[PET-OMat-S (machine-learned potential)] LuB2C2 (space group P4/mbm): formation energy = -0.48 eV/atom
[r2SCAN+SOC] tetragonal Y4RuPt3 (space group #123) (remark: doubtful: it includes the strain energy of another functional's geometry): formation energy = -1.05 eV/atom
[r2SCAN meta-GGA] monoclinic Sc3BiSe4S2 (space group #11): formation energy = -1.58 eV/atom
[HSE06 hybrid DFT] monoclinic BaW2O6 (space group #12) (remark: doubtful: it includes the strain energy of another functional's geometry): formation energy = -2.39 eV/atom
[DFT (PBEsol)] tetragonal ordered Sn0.25Ge0.5Si0.25Te2 (space group #81): formation energy = 0.01 eV/atom
[PET-OMAD-S (machine-learned potential)] MgAl2Nb6C3 (space group Cm): formation energy = -0.48 eV/atom
[SevenNet-l3i5 (machine-learned potential)] h-BaTiO3: formation energy = -3.09 eV/atom; vs measured: BaTiO3 (P4mm): formation enthalpy -1660 kJ/mol (298 K, Barin's thermochemical tables)
[r2SCAN meta-GGA] orthorhombic CsK2Li3Se3O12 (space group #44) (remark: doubtful: the cell's symmetry or starting geometry may have kept it from a lower structure): formation energy = -1.51 eV/atom